Cs2LiMnC6N6 [Fm-3m], -1% uniaxial strain along [110] / PBE / cell volume per atom: 19.2 Å³/atom [expt.: unstrained Cs2LiMnC6N6 (Fm-3m): volume = 18.96 Å³/atom (diffraction)]
brownmillerite Sr2In2O5 [Ima2], -0.8% uniaxial strain along [100] / PBE / cell volume per atom: 16.4 Å³/atom [expt.: unstrained Sr2In2O5 (Ima2): volume = 15.46 Å³/atom (diffraction)]
carborundum [Pmma, no. 51] / PBEsol / cell volume per atom: 10.7 Å³/atom [expt.: SiC (R3m): volume = 10.35 Å³/atom (diffraction)]
Ta₂V₃CN₄ [Cm, no. 8] / PBEsol / formation energy: -1.11 eV per atom
aluminium thiophosphate [I222, no. 23], +2.4% biaxial strain in the (001) plane / MACE-MPA-0+D3(BJ) (machine-learned potential) (remark: doubtful: it relaxed to a cell whose proportions differ from the given one's by over 8%; without LO-TO splitting) / highest-frequency Γ mode without LO–TO splitting: 562 cm-1
IrPtGe₂ [Pmc2₁, no. 26] / PET-OMAD-S (machine-learned potential) / cell volume per atom: 15.7 Å³/atom
Zn₃SSe₂ [P3m1, no. 156], +0.5% uniaxial strain along [1-100] / GW (G0W0@PBE) / calculated lowest direct bandgap: 2.367 eV
IrCuF8 [Imm2], -0.75% uniaxial strain along [100] / PBE / net magnetization: 0.20 μB/atom
Ta₃NbCN₃ [Cm, no. 8], at 3 GPa / PBE / near-Fermi-level density of states (DOS, window half-width ≈ 0.2 eV): 0.322 states/eV per atom
Hf₂Zr₂CN₃ [R3̄m, no. 166], +3% biaxial strain in the (0001) plane / PET-OMat-S (machine-learned potential) / E_strain: 29.22 meV atom⁻¹ / ⟨σ_∥⟩ (tension positive): 12.65 GPa
CoAg2Cu [P2/m], -1.6% biaxial strain in the (010) plane / EAM (force field) / cell volume per atom: 14.4 Å³/atom
TiTaN₂ [P3m1, no. 156], +2.4% biaxial strain in the (0001) plane, other dimensions held / rSCAN / near-Fermi-level density of states (DOS, window half-width ≈ 0.2 eV): 0.676 states/eV per atom / Fermi velocity averaged over the Fermi surface: 2.848 10⁵ m/s
LaLuTa2O8 [P2] / PBEsol / formation energy: -3.31 eV per atom
YScGa4N6 [Cm], +1.2% biaxial strain in the (001) plane / PBE+SOC / calculated lowest direct bandgap: 2.523 eV
SnGeSSe [Pm, no. 6], +0.75% shear strain between [010] and [100] / rev-vdW-DF2 / E_strain: 0.167 meV atom⁻¹ / τ_shear: 0.297 GPa
In₂GaP₃ [P3m1, no. 156] / RPBE / lowest ω_opt(Γ) (< 0 if imaginary): 50.86 cm-1